CuCo2Ni in P-6m2
functional: EAM (force field)
K0: 158 GPa

Ca3In2P4 in Pnnm
functional: SevenNet-0 (machine-learned potential)
K0: 53 GPa

Pb2GeSe3 in P-3m1
functional: GGA-PBEsol
K0: 57 GPa

ScAl3C3 in P-6m2
functional: GGA-PBEsol
K0: 130 GPa

TiSi4C5 in R3m
functional: GFN1-xTB (tight binding)
K0: 192 GPa

TiNbI8 in C2
functional: MACE-MPA-0+D3(BJ) (machine-learned potential)
K0: 13 GPa

ilmenite-type MgGeO3
functional: SevenNet-0 (machine-learned potential)
K0: 169 GPa
lab value: bulk modulus = 180 GPa (single crystal, high-pressure single-crystal X-ray diffraction)

Cr2Ni3Zn in P4/mmm
functional: MACE-MPA-0 (machine-learned potential)
K0: 166 GPa

ordered Hf0.5Ti0.5Ge in Pmma
functional: MACE-MPA-0 (machine-learned potential)
K0: 129 GPa

ordered Si0.5Sn0.5 in P3m1
functional: PET-MAD-S 1.6 (machine-learned potential)
K0: 58 GPa

MgCd2ZnS4 in P3m1
functional: GGA-PBEsol
K0: 63 GPa

B3PAsSb in Cm
functional: PET-OMat-S (machine-learned potential)
K0: 123 GPa

CaZrAg2Pb2 in P-62m
functional: GGA-PBE
K0: 62 GPa

NiAgCo2 in P4mm
functional: EAM (force field)
K0: 138 GPa

Mg2TiGeO6 in R3
functional: MACE-MPA-0 (machine-learned potential)
K0: 157 GPa

GeCO4 in C2
functional: SevenNet-0 (machine-learned potential)
K0: 60 GPa

orthorhombic CaCl2 in Pnnm
functional: LDA
K0: 35 GPa

ZrSiC2 in P63mc
functional: PET-OMat-S (machine-learned potential)
K0: 153 GPa

NaLaSn2O6 in P4/mmm
functional: MACE-MPA-0 (machine-learned potential)
K0: 153 GPa

Pb2Bi in P63/mmc
functional: PET-OMAD-S (machine-learned potential)
K0: 45 GPa

zinc-blende CuCl
functional: MACE-MPA-0 (machine-learned potential)
K0: 37 GPa
lab value: bulk modulus = 38.1 GPa (powder, high-pressure neutron diffraction)

face-centered cubic Co
functional: MEAM (force field)
K0: 195 GPa
lab value: bulk modulus = 187 GPa (fcc)

Al3PAsSb in P3m1
functional: PET-MAD-S 1.6 (machine-learned potential)
K0: 64 GPa

B2 AgZn
functional: GGA-PBE
K0: 92 GPa

ScPtCu4 in F-43m
functional: PET-OMat-S (machine-learned potential)
K0: 141 GPa

gray tin (Sn)
functional: MACE-MPA-0 (machine-learned potential)
K0: 36 GPa
lab value: bulk modulus = 42.5 GPa (semiconducting form)

InTe in C2/m
functional: LDA
K0: 39 GPa
lab value: InTe (I4/mcm): bulk modulus = 28.7 GPa (high-pressure diffraction)

Hf4S5Se2Te in Cm
functional: PET-OMat-S (machine-learned potential)
K0: 42 GPa

cubic GeS in Fm-3m
functional: r²SCAN
K0: 68 GPa
lab value: GeS (alpha-SnS type, Pnma): bulk modulus = 40.7 GPa

GaScO3 in P3m1
functional: PBE+D3(BJ)
K0: 91 GPa

CdZnSSe in P3m1
functional: Stillinger-Weber (force field)
K0: 69 GPa

SnS2 in Fd-3m
functional: r²SCAN+rVV10
K0: 48 GPa
lab value: SnS2 (berndtite, P-3m1): bulk modulus = 29 GPa (single crystal, linear P-V fit to 5 GPa, static compression)